* Ni8Al2P (space group Immm), +2.4% uniaxial strain along [100]: DFT-PBEsol average volume per atom 11.3 A^3/atom
* TiSn3S5Te3 (space group P3m1): r²SCAN+D3(BJ) mass density 5.148 g/cm^3, avg. NN distance r_NN 2.637 Å, length of lattice vector a 3.743 Å, c-axis length 25.18 Å, mean bond length between the Ti site and its 3 nearest neighbours 2.441 Å
* BaNiO2 (space group Cmcm), +0.8% biaxial strain in the (100) plane: DFT-HSE06 d_max from Ni to its first coordination shell 1.880 Å, strain component in the direction normal to (100) -0.393 %
* HfMnSb2 (space group P-3m1): DFT-PBEsol net magnetic moment μ 0.81 μB per atom
* Cs2NaSbO4 (space group I-4): DFT (LDA) (remark: doubtful: it includes the strain energy of another functional's geometry) formation energy per atom -1.80 eV atom⁻¹
* CaLaTe4Y2 (space group P2/m): PET-OMAD-S (machine-learned potential) average volume per atom 29.7 A^3/atom
* Cl2OS (space group P21/c): HSE06+D3 shortest O–X distance (X in the first shell) 1.429 Å, d_max from O to its first coordination shell 1.429 Å
* InNi6 (space group R-3): DFT-r2SCAN net magnetic moment μ 0.51 μB per atom
* MoO8V2 (space group Cmm2), +2% biaxial strain in the (010) plane, other dimensions held: DFT-PBEsol conduction-band effective mass 0.93 mₑ
* GaInN5Sc3 (space group Imm2): DFT (LDA) (remark: doubtful: it includes the strain energy of another functional's geometry) formation energy per atom -1.63 eV atom⁻¹
* ordered Mg0.5Cd0.5 (space group R-3m): DFT (LDA) D(E) averaged from about 0.2 eV below to about 0.2 eV above E_F 0.367 states/eV per atom, mean carrier speed at the Fermi energy 12.39 10⁵ m/s, total-energy difference E − E_Pmma 69.68 meV/atom, arithmetic mean of the Voigt and Reuss shear moduli 22.88 GPa, VRH Young's modulus 61.13 GPa, ν_VRH 0.336
* cubic Laves phase Al2U, +1.6% uniaxial strain along [001]: PET-OMat-S (machine-learned potential) wavenumber of the lowest-lying optical phonon at the Brillouin zone centre (negative if imaginary) 49.01 cm-1
* CdMoN2 (space group P63mc), on the lattice of ZnMoN2: DFT-HSE06 (remark: doubtful) calculated bandgap energy 0.29 eV
* MgO4Ti2 (space group Cmcm), -1.5% biaxial strain in the (001) plane: DFT-r2SCAN d_max from Mg to its first coordination shell 2.172 Å, strain component in the direction normal to (001) 1.047 %
* B2PdPt5 (space group Immm): DFT (LDA) D(E) averaged from about 0.2 eV below to about 0.2 eV above E_F 0.534 states/eV per atom
* C (space group P43212): SCAN+rVV10 average volume per atom 5.6 A^3/atom; vs lab value: C (Fd-3m): volume = 5.67 Å³/atom (diffraction)
* GaNaS2 (space group I-42d): DFT-PBEsol calculated bandgap energy 2.61 eV
* C10H10F6ClN2P (space group C2/m): DFT (LDA) (remark: doubtful) hole effective mass m_h* harmonically averaged over directions 5.884 mₑ
* SbVO4 (space group I41/a): DFT-r2SCAN conduction-band effective mass 0.89 mₑ
* CoFeLa2O6 (space group R-3), -2.25% uniaxial strain along [0001]: SCAN net magnetic moment μ 0.50 μB per atom
* F4Ir (space group Fdd2), +1% biaxial strain in the (100) plane, other dimensions held: DFT-r2SCAN largest local magnetic moment (spin contribution) 0.698 μB, E_strain 0.047 meV/atom, mean in-plane stress σ_∥ (positive = tensile) 0.939 GPa
* Fe3Ta2Zr (space group P4/mmm), spins alternating (100) planes: BEEF-vdW average volume per atom 15.0 A^3/atom
* Mo3Ta2V2 (space group C2/m), on the lattice of V2W2Mo3: DFT-HSE06 D(E) averaged from about 0.2 eV below to about 0.2 eV above E_F 0.554 states/eV per atom
* KPb2Rb3Zn2 (space group Pm), on the lattice of Rb3KCd2Pb2: DFT-HSE06 calculated minimum direct energy gap 0.698 eV
* Al4CoO8Zn (space group F-43m): DFT-r2SCAN calculated bandgap energy 2.28 eV
* C12H20CoN2O12 (space group C2/m), at 1 GPa: rVV10 (remark: without LO-TO splitting) highest phonon wavenumber at q = 0 (without LO–TO splitting) 3364 cm-1
* C4Si2VW (space group P3m1): r²SCAN-L average volume per atom 11.2 A^3/atom
* Fe7Co5PtNi (space group P4mm), at 5 GPa: DFT-PBEsol D(E) averaged from about 0.4 eV below to about 0.4 eV above E_F 0.954 states/eV per atom, spin polarization ratio near the Fermi energy -59.41 %, largest local magnetic moment (spin contribution) 2.732 μB
* BaBr6LaNa (space group P3): B3LYP calculated bandgap energy 5.22 eV
* Al6GaN8Sc (space group P3m1), +2.4% uniaxial strain along [0001]: DFT-PBEsol calculated minimum direct energy gap 2.959 eV
* In4NPSb2 (space group R3m), +1.5% biaxial strain in the (0001) plane: DFT-r2SCAN length of lattice vector a 4.299 Å, c-axis length 42.05 Å, mass density 5.535 g/cm^3, avg. NN distance r_NN 2.518 Å, shortest N–X distance (X in the first shell) 2.158 Å, d_max from N to its first coordination shell 2.158 Å
* Co2As (space group I4/mmm): DFT-HSE06 arithmetic mean of the Voigt and Reuss shear moduli 103.9 GPa, VRH Young's modulus 268.1 GPa, frequency of the highest optical mode at Γ in the computed cell 338.8 cm-1, ν_VRH 0.290, v_L (polycrystal) 6.368 km/s, shear sound speed (polycrystalline) 3.462 km/s